| Compound | Space group | Case | Method | Remark | Result | experimental value |
|---|---|---|---|---|---|---|
| Ta4NbCr3C4 | Pm | +5.4% shear strain between [001] and [010] | r²SCAN | - | density of states within about 0.4 eV of the Fermi level 0.536 states/eV per atom; energy relative to the unstrained cell 18.63 meV/atom; shear stress 8.908 GPa | - |
| hexagonal Co6MoNb | P-6m2 | - | PET-OMat-S (machine-learned potential) | - | formation energy -0.12 eV/atom | - |
| hexagonal ordered Sn0.5Si0.5C | P63mc | - | PET-OMat-S+D3(BJ) (machine-learned potential) | - | bulk modulus 163 GPa | - |
| hexagonal FeMnAs | P-62m | (10-10)-plane biaxial strain: +1.5% | PBE | - | lattice constant c 3.388 Å; density 7.759 g/cm³; shortest distance from Fe to its first shell of neighbours 2.361 Å; longest distance from Fe to its first shell of neighbours 2.413 Å; strain normal to the (10-10) plane -1.368 % | unstrained FeMnAs (P-62m): a = 6.263, c = 3.544 Å (diffraction) |
| tetragonal ordered Mg0.5Cd0.5Se | I-42d | - | LDA | - | volume 26.2 Å³/atom | - |
| trigonal Zn2CuO3 | P3m1 | - | PBE | doubtful | density of states within about 0.4 eV of the Fermi level 0.493 states/eV per atom; spin polarisation near the Fermi level -7.25 % | - |
| monoclinic AlInScN3 | C2/m | -3.6% equibiaxial strain in (100), other strain components zero | SevenNet-l3i5 (machine-learned potential) | - | energy relative to the unstrained cell 40.90 meV/atom; mean in-plane stress, positive in tension -17.95 GPa | - |
| monoclinic TaPb2LaO6 | C2/m | +2.4% equibiaxial strain in (001), other strain components zero | PBE | - | mean electron effective mass 0.36 m_e | - |